Calculated properties

DD-r2SCANH+SOC predicts that YAl3N4 [I-42m, #121] has a calculated energy gap of 4.3 eV. MACE-MPA-0+D3(BJ) (machine-learned potential) predicts that GeSiC2 [P-4m2, #115] has a V/N of 11 Å^3/atom. DFT (PBEsol) predicts that full-Heusler MnCo2Sn ((001) in-plane biaxial strain of -1.5%) has a N(E) within ~0.2 eV of EF of 0.326 states/eV per atom, a Fermi velocity averaged over the Fermi surface of 5.337 10⁵ m/s, a spin polarization ratio near the Fermi energy of 83.08 %, a maximum site-projected spin moment of 3.129 μ_B, an E_strained − E_unstrained of 4.006 meV per atom and an average in-plane normal stress (+ tensile, − compressive) of -3.416 GPa. When unstrained MnCo2Sn (L2_1, Fm-3m) is measured, the ordered moment is 3.6 μB (for Mn). DFT (r2SCAN) predicts that ZrHf2Mo [P4/mmm] has a basal-plane resistivity scaling figure of merit (ρ0λ) of 5.730 10⁻¹⁶ Ω m² and a ρλ along the c-axis of 13.92 10⁻¹⁶ Ω m². DFT (PBEsol) gives Cd2Y [Fd-3m, #227] a compression modulus of 69 GPa. PET-OMAD-S (machine-learned potential) predicts that Mg2Zn2S3Se [R3m, #160] has a heat of formation of -1.1 eV/atom. MACE-MPA-0 (machine-learned potential) gives Zn3SSe2 [P3m1, #156] a heat of formation of -0.7 eV/atom. hybrid DFT (HSE06) predicts that Li4Cl3Br [Pm-3m, #221] has a length of lattice vector a of 5.216 angstrom, a ρ of 2.505 g/cm³, an avg. NN distance rNN of 2.608 angstrom, a minimum first-shell coordination distance d_min of Li of 2.608 angstrom and a maximum first-shell bond length around lithium of 2.608 angstrom. SevenNet-0 (machine-learned potential) predicts that CsLaTi2O6 [C2/m, #12] has a compression modulus of 87 GPa. PET-MAD-S 1.6 (machine-learned potential) predicts that Nb3Ru [Fm-3m, #225] has a heat of formation of -0.2 eV/atom. HISS gives Pd6AgAu3In2 [Cm] a N(E) within ~0.4 eV of EF of 0.193 states/eV per atom. MACE-MPA-0 (machine-learned potential) gives RuAgZn2 [P4/mmm, #123] (constrained to the RuCuZn2 lattice) a frequency of the lowest Γ-point optical mode (negative values denote imaginary frequencies) of 148.6 cm⁻¹. DFT (PBEsol) gives Cs2RbRhCl6 [Fm-3m, #225] a single-crystal elastic constant C44 of 3.06 GPa and a νH of 0.333. hybrid DFT (HSE06) predicts that Cd3ZnSe3Te [Cm] (at 4.5 GPa) has a frequency of the lowest Γ-point optical mode (negative values denote imaginary frequencies) of 21.91 cm⁻¹. PET-MAD-S 1.6 (machine-learned potential) predicts that SrS [R3m, #160] has an average κL at 300 K of 6.359 W/mK, a phonon thermal conductivity perpendicular to the c-axis at 300 K of 6.286 W/mK, a lattice thermal conductivity parallel to c (300 K) of 6.504 W/mK and an orientation-averaged phonon thermal conductivity at 300 K for isotopically pure material of 6.396 W/mK. mBEEF predicts that NaLiTa2S4 [P-3m1, #164] ((0001) in-plane biaxial strain of -0.5%) has an E_strained − E_unstrained of 0.655 meV per atom and an average in-plane normal stress (+ tensile, − compressive) of -1.179 GPa. DFT (r2SCAN) gives ScAuCu [Cmcm, #63] an intrinsic resistivity at 300 K of 15 μΩ cm. DFT (r2SCAN) predicts that Sr6Te3S2Se [C2, #5] has a hole effective mass (harmonic mean over directions) of 0.477 m₀, a maximum zone-centre vibrational frequency of the computational cell of 206.8 cm⁻¹ and a formation energy referenced to the C2/m phases of Sr6S5Se and Sr6Te5Se of 38.35 meV per atom. DFT (r2SCAN) predicts that BiSb5WO12 [P1] has a calculated energy gap of 2.8 eV. r2SCAN+SOC predicts that CaGe2Zn2 [I4/mmm, #139] has a V/N of 19 Å^3/atom. When CaGe2Zn2 (I4/mmm) is measured, the volume is 19.23 Å³/atom (diffraction). hybrid DFT (HSE06) gives MnGa2S3O [P1, #1] a V/N of 20 Å^3/atom. DFT (PBEsol) predicts that SrGdO4 [Cm, #8] has a V/N of 15 Å^3/atom. rVV10 predicts that rhombohedral Bi2Te3 (+3% [11-20] uniaxial strain) (remark: without LO-TO splitting) has a top zone-centre optical mode of 130 cm⁻¹. As measured, unstrained Bi2Te3 (tetradymite, R-3m) has a highest zone-centre phonon of 134 cm⁻¹ (Raman spectroscopy). DFT (PBEsol) gives MnFe2Si [Fm-3m, #225] ((110) in-plane biaxial strain of +1.6%) a V/N of 11 Å^3/atom. In the lab, unstrained MnFe2Si (Fm-3m) shows a volume of 10.92 Å³/atom (diffraction).